Computed values

crystal & space group & system & functional & remark & result & expt. \\
\hline
ε-NTi₂ & P4₂/mnm, tetragonal & ε_biax = +2.4% in the (100) plane & HSE & - & strain energy 16.12 meV atom⁻¹; direction-averaged in-plane stress σip (positive for tension) 8.738 GPa & - \\
CaF₆S & C2/m, monoclinic & - & r²SCAN & - & median photon energy of the optical transitions 9.092 eV & - \\
CoAgAu5 & R3m & - & EAM (force field) & - & frequency of the lowest Γ-point optical mode (negative values denote imaginary frequencies) 24.58 cm-1 & - \\
Ti₂V₆Zr & C2/m, monoclinic & - & PET-OMat-S (machine-learned potential) & - & bulk modulus B0 124 GPa & - \\
SeO2 & Pmc21 & +1.5% biaxial strain in the (100) plane & HSE06+D3 & - & cell length a 5.065 angstrom; lattice parameter b 4.570 angstrom; c 7.919 angstrom; volumetric mass density 4.021 g/cm3; mean nearest-neighbour distance 1.675 angstrom; longest O–X distance (X = first-shell neighbor) 1.792 angstrom & unstrained SeO2 (downeyite, P42/mbc): density 4.161 g/cm³ (X-ray) \\
Hf₂S & P6₃/mmc, hexagonal & - & WC & - & D(E) averaged from about 0.2 eV below to about 0.2 eV above EF 0.455 states/eV per atom & - \\
AlCu₃Pt₄ & I4/mmm, tetragonal & - & LDA & doubtful: it includes the strain energy of another functional's geometry & ΔEf -0.42 eV/atom & - \\
Cl₅HSi₂ & P2₁/c, monoclinic & under an applied pressure of 1 GPa & r²SCAN+D3(BJ) & - & hole eff. mass (directional harmonic avg.) 2.473 m₀ & - \\
F₆RbRe & R3̄, rhombohedral & same cell size and shape as CsReF₆ & r²SCAN & - & total magnetic moment per atom 0.25 μB per atom & - \\
Cu3Al5 & C2/m & - & r²SCAN & - & V/N 13.9 Å^3/atom & - \\
Al₃Co & Immm, orthorhombic & - & MACE-MPA-0 (machine-learned potential) & - & frequency of the lowest Γ-point optical mode (negative values denote imaginary frequencies) 147.6 cm-1 & - \\
CdMg₂Se₂Te & Cmc2₁, orthorhombic & - & PET-MAD-S 1.6 (machine-learned potential) & without LO-TO splitting & top zone-centre optical mode 292 cm-1 & - \\
InPd₄SbSn₂ & Pmm2, orthorhombic & - & PET-OMat-S (machine-learned potential) & - & frequency of the lowest Γ-point optical mode (negative values denote imaginary frequencies) 31.23 cm-1 & - \\
Cu₄Hg₅Mn & P4/mmm, tetragonal & ε_biax = -1.2% in the (001) plane & GGA-PBEsol & doubtful & strain energy 0.676 meV atom⁻¹ & - \\
Ba₂CaOP₂Sr & Immm, orthorhombic & - & HSE & - & V/N 27.1 Å^3/atom & - \\
NdPt2SiGe & I4mm & +3.6% shear strain between [001] and [100] & GGA-PBEsol & - & total magnetic moment per atom 0.69 μB per atom & - \\
Al₄Ir₅RuTa₂ & I4/mmm, tetragonal & - & TM & - & calculated energy gap 0.00 eV & - \\
Ga₂Lu₉Zn & Cmmm, orthorhombic & - & GGA-PBEsol & - & volumetric mass density 10.18 g/cm3; mean nearest-neighbour distance 3.082 angstrom; cell length a 4.777 angstrom; lattice parameter b 14.33 angstrom; c 8.479 angstrom; mean first-shell distance ⟨R⟩ for the Lu site 3.237 angstrom & - \\
TiW2Ge2 & P4/mbm & - & PET-MAD-S 1.6 (machine-learned potential) & - & V/N 15.6 Å^3/atom & - \\
B₂O₉S₂ & C2, monoclinic & ε_biax = +0.5% in the (001) plane & r²SCAN+D3(BJ) & - & electron effective mass m* 0.64 m₀ & - \\
Br₄HgLi₂ & Ama2, orthorhombic & - & r²SCAN+SOC & - & V/N 28.8 Å^3/atom & - \\
C18H12ClN3O3 & P-1 & - & HSE06+D3 & - & cell length a 5.741 angstrom; lattice parameter b 7.566 angstrom; c 17.99 angstrom; volumetric mass density 1.548 g/cm3; mean nearest-neighbour distance 1.195 angstrom & a = 5.882, b = 7.542, c = 18.054 Å (single crystal, 293 K, single-crystal X-ray diffraction, on the paper's own axes) \\
ZnAs2 & Pna21 & - & LAK & - & electron effective mass m* 0.48 m₀ & ZnAs2 (monoclinic, P21/c): electron mass 0.35 m_e \\
SSe₅Sn₂Ti & P3m1, trigonal & - & HSE & - & calculated energy gap 1.04 eV & - \\